Calculated properties

Q: What does SevenNet-l3i5 (machine-learned potential) give for trigonal NiCuAl3 (P-3m1, no. 164)?
A: The G_VRH is 45.75 GPa, the E_VRH is 122.9 GPa, the elastic stiffness coefficient c11 is 188.9 GPa, the elastic stiffness coefficient c12 is 108.2 GPa, the elastic stiffness coefficient c13 is 85.17 GPa and the elastic stiffness coefficient c33 is 243.1 GPa.

Q: What does PET-OMat-S+D3(BJ) (machine-learned potential) give for MgCd2Zn2Te5 (R3m)?
A: The G_VRH is 14.40 GPa, the E_VRH is 38.77 GPa, the elastic stiffness coefficient c11 is 64.16 GPa, the elastic stiffness coefficient c12 is 31.59 GPa, the elastic stiffness coefficient c13 is 28.54 GPa and the elastic stiffness coefficient c33 is 74.31 GPa.

As measured, SnO2 (P42/mnm) has a shear modulus of 98 GPa (polycrystal, 293 K) and a Young's modulus of 262 GPa (single crystal, Voigt-Reuss-Hill average of ultrasonic elastic constants). As measured, SnO2 (rutile, P42/mnm) has a Poisson's ratio of 0.294 (298 K, Hill average from single-crystal constants, ultrasonic pulse).
Q: What does r2SCAN+rVV10 give for pyrite-type SnO2 (Pa-3)?
A: The G_VRH is 120.4 GPa, the E_VRH is 308.9 GPa, the elastic stiffness coefficient c11 is 390.9 GPa, the elastic stiffness coefficient c12 is 159.9 GPa, the elastic stiffness coefficient c44 is 123.8 GPa and the Hill-averaged Poisson ratio is 0.283.

Q: What does SevenNet-0+D3(BJ) (machine-learned potential) give for monoclinic ordered Mg0.25Cd0.5Hg0.25Te (Cm, no. 8)?
A: The G_VRH is 8.17 GPa, the E_VRH is 22.91 GPa and the Hill-averaged Poisson ratio is 0.402.